Simulation summary

chalcopyrite BeGeN2, (001) in-plane biaxial strain of +2.4%, no out-of-plane cell relaxation | HSE03 | calculated smallest direct gap 4.154 eV [measured: unstrained BeGeN2 (Pmc21): band gap 4.9 eV (powder, diffuse reflectance)]
Mg2ZnO3 (I4/mmm, tetragonal), [110] axis strained uniaxially by +1.2% | evGW0@PBEsol | calculated smallest direct gap 5.614 eV
ZrSe2Br2 (C2/m), -3.6% biaxial strain in the (001) plane | r2SCAN+D3(BJ) | calculated smallest direct gap 1.460 eV
CsPbAlCl6 (P312, trigonal) | HSE06 | calculated smallest direct gap 5.180 eV